Computed values

Crystal, Symmetry, Case, Theory, Remark, Result, lab value
ordered Hg₀.₅Cd₀.₅Se₀.₅Te₀.₅, No. 160, keeping the HgZnSeTe lattice, PBEsol, -, average nearest-neighbor distance 2.607 angstrom; Cd-site bond length averaged over the 4 nearest neighbours 2.619 angstrom, -
RbTiOSe, No. 25, -, PBE, -, enthalpy of formation -1.55 eV per atom, -
NbN, No. 186, -, PET-OMat-S (machine-learned potential), -, volume 13.4 Å^3/atom, NbN (Fm-3m): volume 10.52 Å³/atom (diffraction)
ordered GaSe₀.₅S₀.₅, -, nanosheet, WC, doubtful, E_vac − E_CBM 3.97 eV, -
ordered BiSbSe₁.₅Te₁.₅, No. 160, uniaxially strained by +1% along [1-100], PBE+D3(BJ), doubtful: the gap is so narrow that the bands may be inverted, electron band mass 0.12 m₀, -
Li₆NiCl₈, No. 225, -, PBE, doubtful: it includes the strain energy of another functional's geometry, enthalpy of formation -1.59 eV per atom, -
Na₃BaLuSe₄, No. 215, uniaxially strained by +1% along [001], HSE06@PBE, -, calculated lowest direct band-gap energy E_dir 3.414 eV, -
Zn2SnGeO6, C2/m, -1% uniaxial strain along [001], PET-MAD-S 1.6 (machine-learned potential), -, ΔE vs. the undeformed cell 0.956 meV per atom; tension-positive uniaxial stress -2.665 GPa, -
HgCd₂Te₃, No. 156, -, PBEsol, -, enthalpy of formation -0.28 eV per atom, -
Mn2ZnHgSb4, P-3m1, -, PBEsol, not the ground state, electronic DOS in a window of about ±0.4 eV centered on the Fermi energy 0.595 states/eV per atom; spin polarization near the Fermi level -48.58 %; highest spin magnetic moment among all atomic sites 2.643 μB, -
MgH4ZnO4, P2/m, -2.4% biaxial strain in the (100) plane, MACE-MPA-0+D3(BJ) (machine-learned potential), -, volume 7.8 Å^3/atom, -
ordered Ga₀.₅Al₀.₅N, No. 156, -, r2SCAN, -, volume 10.9 Å^3/atom, -
cubic BaSnO3, Pm-3m, +1% uniaxial strain along [111], GW (G0W0@PBE), -, calculated lowest direct band-gap energy E_dir 2.477 eV, "unstrained BaSnO3 (cubic perovskite, Pm-3m): smallest direct gap 3.57 eV (single crystal, 300 K, STEM-EELS)"
RbVCl3, P63/mmc, -, r2SCAN, -, calculated energy band gap 1.87 eV, -
NbWSSe₃, No. 156, -, GFN1-xTB (tight binding), -, volume 17.8 Å^3/atom, -
NbPF, Cmmm, -, PBEsol, -, mass density 5.001 g cm⁻³; average nearest-neighbor distance 2.264 angstrom; lattice parameter a 7.658 angstrom; lattice constant b 9.202 angstrom; unit-cell edge length c 2.693 angstrom; P-site bond length averaged over the 3 nearest neighbours 2.499 angstrom, -